We ran r²SCAN+D3(BJ) on an isolated sheet of ZrSe2 (No. 187) (5-layer stack) and found that its ionisation energy is 5.8 eV. When ZrSe2 (P-3m1) is measured, the ionisation energy is 6.12 eV (single crystal, (001) face, photoemission).

When a thin (001)-oriented layer of Zr3Au2Zn4 (~14 Å slab cut parallel to the {10-11} planes of the hexagonal parent structure) is calculated with HSE12s, the electronic density of states near the Fermi level (within about 0.2 eV) is 0.520 states/eV per atom.

When full-Heusler NbNi2Sn is calculated with AM05, the electronic density of states near the Fermi level (within about 0.4 eV) is 0.744 states/eV per atom.

When Au_Zn (next to 4 Te) in Zn5SSe2Te2 (No. 119) (1-in-15 replacement) is calculated with HSE06, the calculated widest gap in the density of states around EF is 1.434 eV and the calculated occupied-unoccupied gap is 0.000 eV.